First-principles data

When Sc₂InGaN₄ [Ima2, no. 46] (under an applied pressure of 2.5 GPa) is calculated with PET-MAD-S 1.6+D3(BJ) (machine-learned potential), the atomic volume is 14 Å³/atom. When Sr2RuPbO6 [P4/mmm] is calculated with DFT (r2SCAN), the atomic volume is 14 Å³/atom. We ran SevenNet-l3i5 (machine-learned potential) on Ni3Sn4 [C2/m] (-1.2% uniaxial strain along [100]) and found that its atomic volume is 18 Å³/atom. In experiments on unstrained Ni3Sn4 (C2/m), the volume is 17.86 Å³/atom (diffraction). We ran r2SCANh on HfZr₃S₆Se₂ [R3̄m, no. 166] and found that its atomic volume is 24 Å³/atom. When In2Al4As5Sb [P3m1] is calculated with DFT-PBEsol, the atomic volume is 26 Å³/atom. We ran DFT (r2SCAN) on Ta₂FeSi₂ [P4/mbm, no. 127] (under an applied pressure of 2 GPa) and found that its atomic volume is 14 Å³/atom. When PbCdTe2 [C2/m] is calculated with SevenNet-0 (machine-learned potential), the atomic volume is 32 Å³/atom. We ran MACE-MPA-0 (machine-learned potential) on HfTaTi₂O₈ [C2/m, no. 12] and found that its atomic volume is 12 Å³/atom. When Sr₂SnPtO₆ [Fm3̄m, no. 225] is calculated with PET-OMAD-S (machine-learned potential), the atomic volume is 13 Å³/atom. We ran DFT-PBEsol on ordered SrMg₀.₂₅Zn₀.₇₅ [Cmmm, no. 65] and found that its atomic volume is 30 Å³/atom. We ran DFT-PBEsol on BeCdHgS₃ [Cm, no. 8] and found that its atomic volume is 21 Å³/atom. When Zr₃C₄ [Immm, no. 71] is calculated with SOGGA11, the atomic volume is 12 Å³/atom. We ran r2SCAN+D3(BJ) on C6F4I2 [P21/c] (at 2 GPa) and found that its atomic volume is 16 Å³/atom. When C6F4I2 (P21/c) at ambient pressure is measured, the volume is 17.39 Å³/atom (180 K, diffraction). When Rb4F3Br [Pmmm] is calculated with DFT-PBEsol, the atomic volume is 27 Å³/atom. We ran HSE06+D3(BJ) on WMo2S3Se3 [Cm] and found that its atomic volume is 18 Å³/atom. We ran DFT-PBEsol on Y₂CoNi₄Si₃ [P4̄m2, no. 115] (ε_[100] = -1%, uniaxial) and found that its atomic volume is 14 Å³/atom. When Zr₃Ni₄ [I4/mmm, no. 139] is calculated with DFT-PBEsol, the atomic volume is 15 Å³/atom. When USbTe [P4/nmm, no. 129] is calculated with DFT (LDA), the atomic volume is 26 Å³/atom. In the lab, it shows a volume of 28.15 Å³/atom (diffraction). When Ir₃CuN [Pm3̄m, no. 221] is calculated with DFT-PBEsol, the atomic volume is 13 Å³/atom. When Nb3Cr8Zn [P3m1] is calculated with PET-OMat-S (machine-learned potential), the atomic volume is 14 Å³/atom. When UCo₄Sn [F4̄3m, no. 216] (ε_[111] = +0.5%, uniaxial) is calculated with PBEsol+SOC, the atomic volume is 13 Å³/atom. When Co₂NiPd [P2₁/m, no. 11] is calculated with PET-OMat-S (machine-learned potential), the atomic volume is 12 Å³/atom. When BaCdS₂O₈ [R3̄, no. 148] is calculated with MACE-MPA-0 (machine-learned potential), the atomic volume is 14 Å³/atom. When BaPdLiGa [R3m] is calculated with optPBE-vdW, the atomic volume is 25 Å³/atom. We ran r2SCAN+D3(BJ) on Se [C222₁, no. 20] (ε_[010] = -3%, uniaxial) (remark: doubtful: it relaxed to a cell whose proportions differ from the given one's by over 8%) and found that its atomic volume is 29 Å³/atom. Experiment gives unstrained Se (P21/c) a volume of 30.13 Å³/atom (diffraction). When Fe7Al2 [P-3m1] is calculated with EAM (force field), the atomic volume is 12 Å³/atom. We ran SevenNet-l3i5 (machine-learned potential) on ThSeF₂ [Pmmn, no. 59] and found that its atomic volume is 18 Å³/atom. We ran HISS on V4Pd [Fmmm] (at 12 GPa) and found that its atomic volume is 13 Å³/atom. We ran SevenNet-0 (machine-learned potential) on Ti3Ir2NiIn2Si [Ama2] and found that its atomic volume is 16 Å³/atom. We ran DFT (r2SCAN) on K₃Ag₃As₂ [R3̄m, no. 166] and found that its atomic volume is 28 Å³/atom. When it is measured, the volume is 27.64 Å³/atom (diffraction). We ran DFT (LDA) on CoPt₅ [P4/mmm, no. 123] and found that its atomic volume is 14 Å³/atom. We ran DFT (LDA) on HfOBr2 [R3m] (at 0.5 GPa) and found that its atomic volume is 19 Å³/atom.